Calculated properties

Within HSE06 hybrid DFT, La₂AsTe [P4/mmm] is found to have a lowest optical phonon at the zone centre (negative if imaginary) of 63.56 cm⁻¹.

Within LAK, WRu₂Zn [Fm-3m] (under 2.5 GPa pressure) is found to have a computed band gap of 0.00 eV.

InAl₃NSb₃ [R3m] was studied in DFT (PBEsol), where its volume equals 25.4 Å³/atom.

Within MACE-MPA-0 (machine-learned potential), B2 CoGa [Pm-3m] (+1% biaxial strain in the (111) plane) (remark: without LO-TO splitting) is found to have a top optical phonon of 213 cm-1.

Within HSE06 hybrid DFT, L12 Pt₃Co is found to have a volume of 14.6 Å³/atom. In experiments on it, the volume is 14.06 Å³/atom (diffraction).

CaZnO₂ [P-4m2] was studied in PET-OMAD-S (machine-learned potential) (remark: without LO-TO splitting), where its top optical phonon equals 479 cm-1.

TaMoS₃Te [P3m1] was studied in rVV10, where its energy of formation equals -0.75 eV/atom.

Ta₂W₄Mo [R-3m] was studied in DFT (PBEsol), where its volume equals 16.1 Å³/atom.

NaAlPH [P6₃mc] (under 2.5 GPa pressure) was studied in r2SCAN meta-GGA, where its volume equals 16.4 Å³/atom.

ZrNH [F-43m] was studied in MN15, where its volume equals 10.2 Å³/atom.

Within PET-OMat-S (machine-learned potential), MoPt₂ [Immm] (-1% [100] uniaxial strain) is found to have a lowest optical phonon at the zone centre (negative if imaginary) of 99.03 cm⁻¹.

BaAgInSn₂ [Imm2] was studied in optB88-vdW, where its volume equals 29.2 Å³/atom.

Within PET-OMat-S (machine-learned potential), Hg₂Cd₂Se₃Te [P-4m2] is found to have an elastic constant C44 of 20.94 GPa, a Poisson's ratio (Hill average) of 0.339, a longitudinal speed of sound in a polycrystal of 3.047 km/s, a transverse speed of sound in a polycrystal of 1.504 km/s and an elastic Debye temperature of 158.7 K.

Within M11, H2InBr5 [P1] is found to have a computed smallest direct gap of 8.851 eV.

Within DFT-LDA, MnHgSeTe [Cm] (remark: doubtful: it includes the strain energy of another functional's geometry) is found to have an energy of formation of 0.01 eV/atom.

Within MACE-MPA-0 (machine-learned potential), Hf₅Au [P4/mmm] (remark: without LO-TO splitting) is found to have a top optical phonon of 132 cm-1.

Hf₃TaC₂N₂ [P4/mmm] was studied in MS0, where its energy of formation equals -1.26 eV/atom.

Ag2SiS3 [Cmc21] was studied in PET-OMat-S (machine-learned potential), where its shear modulus (Hill average) equals 15.55 GPa, its Young's modulus (Hill average) equals 42.46 GPa, its Poisson's ratio (Hill average) equals 0.365, its longitudinal speed of sound in a polycrystal equals 4.123 km/s, its transverse speed of sound in a polycrystal equals 1.899 km/s and its elastic Debye temperature equals 227.9 K.

Within r2SCAN+SOC, La₃Te₂S [P-3m1] (under 2 GPa pressure) is found to have a volume of 30.3 Å³/atom.

Hf₂GeN [P6₃/mmc] ((0001)-plane biaxial strain: -2.4%) was studied in r2SCAN meta-GGA, where its lowest optical phonon at the zone centre (negative if imaginary) equals 62.08 cm⁻¹.

Within r2SCAN meta-GGA, AgCuAl2O4 [P-6m2] (-1.2% biaxial strain in the (0001) plane) is found to have a computed smallest direct gap of 2.245 eV.

VB₂ [P6₃/mmc] was studied in AM05, where its computed band gap equals 0.00 eV. Experiment gives VB2 (P6/mmm) a band gap of 0 eV (a metal, no gap).

Mg6HgS6Se [R3m] was studied in HSE06 hybrid DFT (remark: without LO-TO splitting), where its top optical phonon equals 415 cm-1.

Within optB88-vdW, SiP [P-3m1] (-2% biaxial strain in the (0001) plane) is found to have an energy relative to the unstrained cell of 10.02 meV/atom and a mean in-plane stress, positive in tension of -3.866 GPa.